Calculated properties

N2 Sc4 Te3 (Pnma) (+3% uniaxial strain along [100]) was studied in r2SCANh, where its calculated VBM–CBM gap equals 1.74 eV.
C1 O2 (Pbcn) (at 2 GPa) was studied in DD-r2SCANH, where its calculated VBM–CBM gap equals 11.74 eV.
Co1 Hf2 Zr1 (Cmc21) (-2.4% uniaxial strain along [100]) was studied in HISS, where its calculated VBM–CBM gap equals 0.00 eV.
Within HISS, Mn4Rh4CuIr3Si4 (P-43m) is found to have a calculated VBM–CBM gap of 0.00 eV.
Fe3 Mn1 (Pmma) (+1.5% uniaxial strain along [100]) was studied in HSE06, where its calculated VBM–CBM gap equals 0.00 eV.
NbTa2W8 (C2/m) was studied in HSE06, where its calculated VBM–CBM gap equals 0.00 eV.
Within PBEsol, MgAgAlSe3 (Cm) (-3% uniaxial strain along [010]) is found to have a calculated VBM–CBM gap of 0.70 eV.
When SrTiO3 (perovskite, I4/mcm) at ambient pressure is measured, the band gap is 3.22 eV (single crystal, 8 K, photoluminescence). Within DD-r2SCANH, tetragonal SrTiO3 (at 3 GPa) is found to have a calculated VBM–CBM gap of 3.67 eV.
Nb1 S6 Sn2 (C2/m) (-1.5% uniaxial strain along [001]) was studied in HSE06+D3(BJ), where its calculated VBM–CBM gap equals 0.00 eV.
Experimentally, GaN (wurtzite, P63mc) has a band gap of 3.51 eV (2 K). Within PBEsol, rock-salt GaN (Fm-3m) is found to have a calculated VBM–CBM gap of 0.52 eV.
Bi1 Ca2 O6 Sc1 (Fm-3m) was studied in GW (G₀W₀@r2SCAN), where its calculated VBM–CBM gap equals 4.57 eV.
C4 Co1 Cs1 O4 (I-4) (-1.5% biaxial strain in the (001) plane) was studied in DD-r2SCANH, where its calculated VBM–CBM gap equals 6.63 eV.